Computed values

Within r2SCAN, monoclinic Al₄NP₂As (Pm, No. 6) (remark: doubtful: the gap is so narrow that the bands may be inverted) is found to have a directionally averaged hole effective mass (harmonic mean) of 0.361 m_0.

Within TM, B2 VRu ((110) in-plane biaxial strain of -1.5%) is found to have a volume per atom of 13 Å3/atom. In experiments on unstrained VRu (Pm-3m), the volume is 13.37 Å³/atom (diffraction).

Zn7Rh2 (P-31m) was studied in r2SCAN+SOC, where its density of states within about 0.2 eV of the Fermi energy equals 0.569 states/eV per atom.

trigonal PbCdSnS₃ (P3m1, No. 156) was studied in r2SCAN, where its volume per atom equals 24 Å3/atom.

Within r2SCAN, orthorhombic GaAlPSb (I2₁2₁2₁, No. 24) (remark: without LO-TO splitting) is found to have a highest-frequency Γ mode without LO–TO splitting of 383 cm-1.

orthorhombic perovskite LaGaO₃ ((001) in-plane biaxial strain of -0.75%) was studied in HISS, where its computed minimum direct band gap equals 6.406 eV. Measurements on unstrained LaGaO3 (Pnma) find a band gap of 4.4 eV.

tetragonal Ba₃Sc₂S₆ (I4/mmm, No. 139) was studied in r2SCAN, where its average electron effective mass equals 1.00 m_0.

BeCd3SeTe3 (R3m) was studied in PBEsol, where its directionally averaged hole effective mass (harmonic mean) equals 0.182 m_0.

tetragonal Lu₂AsO₂ (I4/mmm, No. 139) was studied in mBEEF, where its density of states within about 0.2 eV of the Fermi energy equals 0.135 states/eV per atom.

Within HSE06, tetragonal AgAlSiS₄ (I4̄, No. 82) ((001) in-plane biaxial strain of +1%, no out-of-plane cell relaxation) is found to have a computed band gap of 4.0 eV.

InAl3AsSb3 (P3m1) (on the lattice of InGa3AsSb3) was studied in PET-MAD-S 1.6 (machine-learned potential), where its minimum optical phonon frequency ω_min at the Γ point (imaginary modes negative) equals 32.41 cm-1.

Within PBEsol, Li2InO2F (P-3m1) is found to have a volume per atom of 10 Å3/atom.

tetragonal Ga₆PAs₃Sb₂ (P4̄m2, No. 115) was studied in PBEsol, where its volume per atom equals 24 Å3/atom.

orthorhombic TiVSi₂ (Pmc2₁, No. 26) was studied in vdW-DF3-opt1 (remark: doubtful: it includes the strain energy of another functional's geometry), where its heat of formation equals -0.6 eV/atom.

tetragonal AlGa₂PAs₂ (I4̄m2, No. 119) was studied in LDA, where its elastic stiffness constant C13 equals 56.41 GPa, its elastic stiffness constant C33 equals 124.0 GPa, its elastic stiffness constant C44 equals 60.10 GPa, its VRH Poisson's ratio equals 0.248, its empirically estimated Vickers hardness equals 7.204 GPa and its speed of sound (longitudinal, polycrystalline) equals 5.630 km/s.

triclinic AuCuInGaTe₂Se₂ (P1, No. 1) was studied in optB88-vdW, where its heat of formation equals -0.3 eV/atom.

Within MACE-MPA-0 (machine-learned potential), Zn2GeSiSb3As (P1) is found to have a volume per atom of 27 Å3/atom.

tetragonal YRuZnSi₂ (I4̄m2, No. 119) was studied in PBEsol, where its ρλ perpendicular to the c-axis equals 15.09 10⁻¹⁶ Ω m², its product of resistivity and electron mean free path along the c direction equals 10.66 10⁻¹⁶ Ω m², its VRH Poisson's ratio equals 0.315, its speed of sound (longitudinal, polycrystalline) equals 5.814 km/s, its transverse acoustic velocity vT in polycrystalline form equals 3.024 km/s and its Debye temperature from elastic constants equals 399.0 K.

tetragonal Pd₆FeCoAg₄ (I4/mmm, No. 139) was studied in PBEsol+SOC (remark: not the ground state; doubtful: it includes the strain energy of another functional's geometry), where its energy of mixing ΔE_mix (reference states: Pd₃FeAg₂ and Pd₃CoAg₂, both in space group P4/mmm) equals -12.70 meV/atom.

Within PBEsol, rhombohedral BeMg₃S₃Se (R3m, No. 160) is found to have a minimum optical phonon frequency ω_min at the Γ point (imaginary modes negative) of 36.95 cm-1, an ε∞ (isotropic average) of 4.630, a long-wavelength refractive index n∞ averaged over polarisation directions of 2.152 and a birefringence (ne − no) of -0.020.

tetragonal Si₅C₃Ge₂ (I4̄m2, No. 119) was studied in HISS (remark: without LO-TO splitting), where its highest-frequency Γ mode without LO–TO splitting equals 772 cm-1.

tetragonal scheelite BiVO4 (I41/a) was studied in HSE06 (remark: without LO-TO splitting), where its highest-frequency Γ mode without LO–TO splitting equals 858 cm-1. When BiVO4 (monoclinic scheelite (clinobisvanite), C2/c) is measured, the highest zone-centre phonon is 826 cm⁻¹ (powder, Raman spectroscopy).

orthorhombic InGa₆P₇ (Imm2, No. 44) ((001) in-plane biaxial strain of +0.8%) was studied in PBEsol, where its cell length a equals 3.916 Å, its lattice parameter b equals 27.47 Å, its unit-cell parameter c equals 5.460 Å, its volumetric mass density equals 4.241 g/cc, its ⟨dNN⟩ equals 2.372 Å and its d_min(Ga–first shell) equals 2.355 Å.

Within r2SCAN+SOC, orthorhombic Zr₃MoCN₃ (Amm2, No. 38) is found to have a volume per atom of 12 Å3/atom.

Within r2SCAN+D3(BJ), monoclinic Zn₄S₂SeTe (Pm, No. 6) (uniaxially strained by -1.6% along [100]) is found to have an ε∞ (isotropic average) of 6.254 and a long-wavelength refractive index n∞ averaged over polarisation directions of 2.501.

Within WC, tetragonal MgZn₂S₂Se (I4̄m2, No. 119) ([110]–[001] shear strain: +2.25%) is found to have a computed band gap of 1.8 eV.

Within PBEsol, rock-salt MgTe (remark: without LO-TO splitting) is found to have a highest-frequency Γ mode without LO–TO splitting of 158 cm-1. In the lab, MgTe (phase not stated) shows a zone-centre TO phonon of 235 cm⁻¹ (300 K, Raman spectroscopy).

cubic MgScYAl (F4̄3m, No. 216) was studied in PBEsol, where its volume per atom equals 22 Å3/atom.

Within PET-MAD-S 1.6+D3(BJ) (machine-learned potential), C2HgN2Te2 (P21/c) (remark: doubtful: it relaxed to a cell whose proportions differ from the given one's by over 8%) is found to have a heat of formation of 0.4 eV/atom.

Within r2SCAN+rVV10, orthorhombic Y₂NiAg (Amm2, No. 38) ([001]–[100] shear strain: +2.25%) is found to have a density of states within about 0.2 eV of the Fermi energy of 0.628 states/eV per atom, an average Fermi velocity of 4.145 10⁵ m/s, a strain energy Es of 0.932 meV/atom and a shear stress of 0.596 GPa.

orthorhombic In₃AlAs₂Sb₂ (Pmm2, No. 25) (uniaxially strained by +1% along [010]) was studied in evGW@r2SCAN, where its computed band gap equals 0.5 eV.

monoclinic CuIrS₂ (P2₁/m, No. 11) was studied in r2SCAN+rVV10, where its volume per atom equals 18 Å3/atom.